DFT results

According to PET-MAD-S 1.6 (machine-learned potential), InAlPAs (R3m) has a volume of 24.3 Å^3/atom.
At the DFT-PBEsol level, N substituting for O in rutile HfO2 (P42/mnm) (6.25% N) shows a total spin magnetic moment of the cell of 1 μB.
At the DFT-PBE level, the (11-20) surface of SrIn2As2 (P63/mmc) (6.5 Å film) shows a work function Φ of 3.97 eV.
According to DFT (LDA), Cs3CuO (P63/mmc) has a computed energy band gap of 1.38 eV.
At the DFT-PBEsol level, the α-tungsten diphosphide(100) surface (3.7 Å thick film) shows a mean nearest-neighbour (NN) spacing of 2.422 Å, a distance between the top and bottom atomic planes of the slab of 1.915 Å and a min. internuclear distance of 2.414 Å.
At the rev-vdW-DF2 level, Sn6Ge2SSe5Te2 (Pm) shows a volume of 27.3 Å^3/atom.
According to DFT-PBE, a Cu substitutional on Zn in ZnMn2Se4 (I41/amd) (1 in every 4 substituted) has a density of states within about 0.4 eV of the Fermi energy of 0.457 states/eV per atom, a DOS spin polarization near E_F of 55.18 %, a total spin magnetic moment of the cell of 30.62 μB and a largest local spin magnetic moment μ_spin of 3.722 μB.
According to PBE+D3(BJ), chalcopyrite silver indium diselenide has a computed occupied-unoccupied gap of 0.000 eV.
At the DFT-PBE level, the (100) surface of ZrTiPt2Si2 (Pmn21) (5.8 Å film) shows a mean nearest-neighbour (NN) spacing of 2.506 Å, a distance between the top and bottom atomic planes of the slab of 4.178 Å and a min. internuclear distance of 2.342 Å.
According to PBE+D4, Al4B4N4AsP3 (P-6m2) (remark: doubtful: it includes the strain energy of another functional's geometry) has a formation enthalpy of -0.44 eV atom⁻¹.
According to DFT-r2SCAN, Hf substituting for W in NbWCN (P3m1) (1 in 9) has a density of states within about 0.4 eV of the Fermi energy of 0.299 states/eV per atom.
According to DFT-PBE, the Pb3SSe2(001) surface (Immm) (6.5 Å thick film) has a surface energy per unit area of 0.49 J/m2.
At the DFT-PBEsol level, a N substitutional on C (5-fold site) in rhombohedral aluminium carbide (R-3m) (doped at 1 in 12, biaxially strained by +1.5% in the (0001) plane) shows a computed maximum bandgap in the neighbourhood of the Fermi energy of 1.393 eV and a computed occupied-unoccupied gap of 0.000 eV. In experiments on undoped Al4C3 (R-3m), the band gap is 3.0 eV (approximate value).
At the DFT-PBE level, a neutral vacancy in fcc nickel (27-atom supercell) shows a density of states within about 0.4 eV of the Fermi energy of 1.548 states/eV per atom and a largest local spin magnetic moment μ_spin of 0.691 μB.
At the DFT-r2SCAN level, Al5P2As3 (Cm) (remark: doubtful: it includes the strain energy of another functional's geometry) shows a formation enthalpy of -0.67 eV atom⁻¹.
According to DFT-PBEsol, the PbGeSSe(100) surface (Pmn21) (8.0 Å thick film) has a surface energy per unit area of 0.28 J/m2.
According to DFT (LDA), RuIr (P-6m2) has a density of states within about 0.2 eV of the Fermi energy of 0.861 states/eV per atom and a mean Fermi velocity ⟨v_F⟩ of 5.629 10⁵ m/s.
According to PBE+D3, InGa2Al2As5 (Cm) (remark: doubtful: it includes the strain energy of another functional's geometry) has a formation enthalpy of -0.38 eV atom⁻¹.
At the r²SCAN+D3(BJ)-ATM level, the alpha-magnesium hydride(100) surface (P42/mnm) (6.7 Å thick film) shows a surface energy per unit area of 0.75 J/m2.
According to SevenNet-l3i5 (machine-learned potential), Ta2MoCo9 (R-3m) has a formation enthalpy of -0.22 eV atom⁻¹.
According to DFT-PBE, a N substitutional on O in rutile iridium dioxide (1 in every 16 substituted) has an energy of substitution of 1.79 eV.
At the DFT-PBE level, Al substituting for Ge in GeSi5 (Imm2) (1 in 5) (remark: doubtful: the k-points may have missed a band edge, or a crossing of bands) shows a computed maximum bandgap in the neighbourhood of the Fermi energy of 0.589 eV and a computed occupied-unoccupied gap of 0.000 eV.
At the r²SCAN+rVV10 level, beta-PbO (Pbcm) shows a computed smallest direct gap of 2.706 eV. In experiments on PbO (P4/nmm), the smallest direct gap is 2.84 eV (300 K, optical absorption).
At the DFT-PBEsol level, Be3Te2S (Cc) shows a low-frequency dielectric constant of 8.6.